- Rh$_2$CaBaN$_2$ in P-4m2: r²SCAN cell volume per atom 18.4 Å³/atom
- HfCoIr in Imma: r²SCAN cell volume per atom 15.2 Å³/atom
- Pt$_2$Pd$_4$Ni in Cmmm: r²SCAN cell volume per atom 14.7 Å³/atom
- PtZr$_3$S in Cmcm: r²SCAN cell volume per atom 19.8 Å³/atom
- Ir$_3$Ni$_2$Sr in P6/mmm: r²SCAN cell volume per atom 16.2 Å³/atom
- Mg$_2$PoS in I-42d: r2SCAN+rVV10 cell volume per atom 28.6 Å³/atom
- TiK2RbBr6 in #1: r2SCAN+U+rVV10 cell volume per atom 35.8 Å³/atom
- K3MnCl7 in P4/mbm: r2SCAN+U+rVV10 cell volume per atom 26.5 Å³/atom
- CaBaSi$_2$ in Pmc2$_1$: r²SCAN cell volume per atom 28.1 Å³/atom
- Ni$_5$SbTe$_2$ in I4/mmm: r2SCAN+rVV10 cell volume per atom 16.9 Å³/atom
- CrCo2Ni in P4/mmm: r²SCAN cell volume per atom 11.1 Å³/atom
- VMnRuZn in F-43m: r²SCAN cell volume per atom 13.3 Å³/atom
- Sr6MgZn in I4/mmm: r²SCAN cell volume per atom 44.4 Å³/atom
- Rb3VF6 in P-1: r2SCAN+U cell volume per atom 18.5 Å³/atom
- In$_2$Ag$_3$Sr$_2$ in Cmcm: r²SCAN cell volume per atom 26.6 Å³/atom
- C$_2$H$_3$CuN$_4$S in P2$_1$/c: r2SCAN+rVV10 cell volume per atom 10.2 Å³/atom; vs experiment: volume = 10.87 Å³/atom (293 K, diffraction)